Crystal & Space group & System & observed & Theory & Remark & Calculated electronic band gap [eV] \\
\hline
wolframite WNiO$_4$ & - & - & band gap = 2.97 eV (wolframite) & PBEsol+DMFT & not the ground state & 3.3 \\
PbSe & F-43m & - & PbSe (Fm-3m): band gap = 0.27 eV (powder, diffuse reflectance) & hybrid DFT (HSE06) & - & 1.1 \\
In$_2$BAl$_2$N$_5$ & #160 & - & - & DSH & - & 2.2 \\
GaGe$_2$Sb & #122 & at 6 GPa & - & r2SCAN+D3(BJ)-ATM+SOC & - & 0.2 \\
BiSbO$_4$ & #88 & - & - & hybrid DFT (HSE06) & - & 3.7 \\
Zn4SSeTe2 & P3m1 & - & - & DFT (PBEsol) & - & 0.4 \\
In2GaPAs2 & I-4m2 & - & - & HISS & - & 1.2 \\
Bi$_{10}$SrBa & #12 & - & - & hybrid DFT (HSE06) & - & 0.0 \\
TiSe$_2$ & #60 & -0.8% biaxial strain in the (001) plane & unstrained TiSe2 (1T, normal (undistorted) phase, P-3m1): band gap = 0.08 eV (single crystal, ARPES) & vdW-DF-C09 & - & 0.0 \\
zinc-blende CdS & #216 & +1% uniaxial strain along [001] & unstrained CdS (sphalerite, F-43m): band gap = 2.42 eV (298 K) & TASK & - & 2.6 \\
Cd4HgS4Se & R3m & - & - & HISS & - & 1.4 \\
AlCdLiTe$_3$ & #8 & - & - & HISS & - & 2.5 \\
Ga$_2$ScZr$_6$N$_3$ & #12 & - & - & DFT (LDA) & - & 0.0 \\
MgAsTe & #31 & - & - & HISS & - & 0.0 \\
Ba$_3$BPO$_3$ & #194 & - & - & DFT (r2SCAN) & - & 1.8 \\
HgZn$_2$PbSe$_2$Te$_2$ & #8 & - & - & B1WC & - & 1.7 \\
TiAgRbF$_6$ & #149 & on the lattice of KAgTiF6 & - & DD-RSH-CAM & - & 8.8 \\
Ag$_2$BaSiS$_3$Se & #8 & - & - & DD-RSH-CAM & - & 2.4 \\
PtSrTeO$_6$ & #149 & -3% biaxial strain in the (0001) plane & - & DFT (PBEsol) & - & 2.5 \\
CoSb$_2$ & #140 & - & CoSb2 (P21/c): band gap = 0.17 eV (thermal gap) & HSEsol & - & 0.0 \\
Nb$_4$S$_5$Se$_3$ & #8 & on the lattice of Mo4S5Se3 & - & HISS+SOC & - & 0.0 \\
SnTi$_2$C & #160 & on the lattice of Ti2GaC & - & DFT (r2SCAN) & - & 0.0 \\
KNa2Hg3SbP & R3m & - & - & DFT (r2SCAN) & - & 0.0 \\
Mn & R-3m & at 10 GPa & Mn (P4132) at ambient pressure: band gap = 0 eV (a metal, no gap) & SCAN & - & 0.0 \\
Cu$_2$Pt$_3$ & #164 & - & - & hybrid DFT (HSE06) & - & 0.0 \\
InLiS & #63 & - & - & HISS & - & 0.6 \\
CdMgTe$_2$ & #115 & - & - & hybrid DFT (HSE06) & - & 2.3 \\
SrGa4O7 & C2/c & -0.8% uniaxial strain along [001] & - & N12-SX & - & 4.6 \\
spinel ZnGa2O4 & Fd-3m & at 6 GPa & - & DFT (LDA) & - & 2.7 \\
Pb6S5 & C2/m & +2% biaxial strain in the (001) plane, other dimensions held & - & DFT (PBEsol) & - & 0.0 \\
MoYN$_3$ & #40 & -1.5% biaxial strain in the (010) plane & - & MN15 & - & 3.7 \\
LiRh$_3$Ca$_2$ & #166 & - & - & hybrid DFT (HSE06) & - & 0.0 \\